Calculated properties

r²SCAN+SOC gives Ba2CdBiAs (Cmc2_1, no. 36) an energy relative to the composition-weighted average of Ba2CdBi2 and Ba2CdAs2 in their Cmc21 forms of 1.700 meV/atom.

DFT-r2SCAN gives BeZn2SeTe2 (Imm2, no. 44) an average high-frequency dielectric constant of 7.132 and a directionally averaged long-wavelength refractive index of 2.671.

PET-MAD-S 1.6 (machine-learned potential) predicts that Na2CdSbH (P4/mmm, no. 123) has a minimum optical phonon frequency ω_min at the Γ point (imaginary modes negative) of -332.7 cm^-1.

DFT-r2SCAN predicts that GeGa2O4 (Ama2, no. 40) (-1% biaxial strain in the (010) plane) has a calculated energy gap of 3.9 eV.

DFT-r2SCAN predicts that Ta4Nb3 (P6/mmm, no. 191) (-3.6% biaxial strain in the (0001) plane, other dimensions held) has a nearest-neighbor distance averaged over all atoms of 2.630 angstrom, a min. Nb–1NN distance of 2.512 angstrom and a distance from niobium to the furthest atom in its first coordination sphere of 2.512 angstrom.

DFT-r2SCAN predicts that Rb3AgTe (P6_3/m, no. 176) (on the lattice of Cs3AgTe) has a nearest-neighbor distance averaged over all atoms of 3.474 angstrom and an average distance from the Rb site to its 4 nearest neighbors of 3.812 angstrom.

PET-OMat-S (machine-learned potential) predicts that ScGaAl2N4 (Cmmm, no. 65) (remark: without LO-TO splitting) has a highest Γ-point phonon frequency of 725 cm^-1.

r²SCAN+SOC gives Ba2AuAs (Fm-3m) a formation energy per atom of -1.1 eV per atom.

r²SCAN+D3(BJ) predicts that Rh2Zn4GeSi (P-6m2, no. 187) has a calculated energy gap of 0.0 eV.

DFT-r2SCAN gives Hf3ZrV2N6 (P-6m2, no. 187) a formation energy per atom of -1.5 eV per atom.

PET-OMat-S (machine-learned potential) predicts that chalcopyrite cadmium germanium phosphide (+1% biaxial strain in the (001) plane) has an average volume per atom of 23 Å³ per atom. In experiments on unstrained CdGeP2 (I-42d), the volume is 22.15 Å³/atom (diffraction).

OFR2 gives Sc4Nb3Se (Cmmm, no. 65) an average volume per atom of 21 Å³ per atom.

DFT-HSE06 predicts that SrCoS2O8 (C2/m) has a crystal density of 3.520 g cm⁻³, a nearest-neighbor distance averaged over all atoms of 1.606 angstrom, an a-axis lattice constant of 8.189 angstrom, a lattice constant b of 5.221 angstrom, a unit-cell edge length c of 7.490 angstrom and a conventional-cell β of 93.91 °.

DFT-r2SCAN gives ordered Zn0.5Cd0.5At2 (I-4, no. 82) (1 + 1 superlattice) an average volume per atom of 44 Å³ per atom.

DFT-r2SCAN gives CsSrCO3F (P-6m2) (+1.5% biaxial strain in the (11-20) plane) an energy relative to the unstrained structure of 2.152 meV/atom and a ⟨σ∥⟩ (tension positive) of 1.271 GPa.

DFT-r2SCAN gives In3AlAs2Bi2 (P3m1, no. 156) (on the lattice of In3AlAs2Sb2) a minimum optical phonon frequency ω_min at the Γ point (imaginary modes negative) of 11.92 cm^-1.